DFT results

| Crystal | Symmetry | System | Method | Remark | Result | measured |
|---|---|---|---|---|---|---|
| cubic silver oxide | - | - | r2SCAN meta-GGA | - | theoretical bandgap energy 0.24 eV | optical gap = 1.34 eV (roughly, from a Tauc plot that assumes an indirect gap, at an unstated temperature, by diffuse reflectance, on a powder) |
| PtSeS | P-3m1 | - | PBE+D3(BJ) | - | volume 18.4 Å3/atom | - |
| Ta$_3$V | P2/m | -1.6% equibiaxial strain in (001) | DFT (PBEsol) | - | volume 16.4 Å3/atom | - |
| CsAuAgCl$_3$ | Ama2 | +3.6% equibiaxial strain in (001), other strain components zero | BLYP | - | hole effective mass (harmonic mean over directions) 4.275 mₑ | - |
| Na2TeO3 | Pma2 | +0.75% uniaxial strain along [100] | PET-OMAD-S (machine-learned potential) | - | strain-induced change in total energy 0.228 meV atom⁻¹; σ (uniaxial, tension positive) 0.620 GPa | - |
| vacancy-ordered double perovskite cesium tellurium chloride | Fm-3m | pressure: 3 GPa | DFT (PBEsol) | without LO-TO splitting | highest Γ-point phonon frequency 299 cm-1 | Cs2TeCl6 (Fm-3m) at ambient pressure: highest zone-centre phonon = 289 cm⁻¹ (single crystal, Raman) |
| sodium cobalt oxide | Pmmn | - | DFT (PBE) | - | lattice parameter along the a axis 2.846 Å; unit cell dimension b 4.819 Å; cell length c 6.231 Å; mass density 4.427 g/cm^3; average nearest-neighbor distance 1.996 Å; shortest Co–neighbor distance in the first coordination shell 1.883 Å | - |
| ordered Si$_{0.125}$Ge$_{0.875}$ | Cm | pressure: 2 GPa | r2SCAN meta-GGA | - | volume 21.9 Å3/atom | - |
| InSbTe4 | Cmmm | - | r2SCAN meta-GGA | - | E$_{form}$ 0.07 eV/atom | - |
| Sc$_2$Ni$_2$Sn | P4/mbm | ε_[001] = -0.75%, uniaxial | DFT (PBE) | - | average transverse strain 0.260 % | - |
| ordered Nb$_{0.75}$Ta$_{0.25}$O$_2$ | C222 | +1% equibiaxial strain in (100) | r2SCAN meta-GGA | - | theoretical bandgap energy 0.00 eV | - |
| Sc$_3$GaO$_6$ | R3 | -1.5% equibiaxial strain in (11-20) | DFT (PBEsol) | - | theoretical lowest direct bandgap 4.397 eV | - |
| LiInTe2 | P3m1 | - | PET-MAD-S 1.6 (machine-learned potential) | - | polycrystalline shear modulus in the Voigt-Reuss-Hill approximation 8.97 GPa; isotropic Young's modulus in the Voigt–Reuss–Hill (VRH) scheme 23.90 GPa; C11 44.47 GPa; C12 20.78 GPa; C13 11.67 GPa; C33 38.36 GPa | - |
| ordered InSe$_{0.5}$S$_{0.5}$ | - | 2D sheet | optB88-vdW | - | CBM effective mass 0.21 mₑ | - |
| CoNi$_4$Si$_{10}$ | R-3m | ε_[0001] = -1.5%, uniaxial | r2SCAN meta-GGA | - | average transverse strain 0.326 % | - |
| NiZn$_4$ | Im-3m | - | PET-OMat-S (machine-learned potential) | - | longitudinal wave speed c$_L$ in a polycrystal 4.319 km/s; speed of sound (shear waves, polycrystal) 2.398 km/s; Debye temperature from elastic constants 309.2 K | - |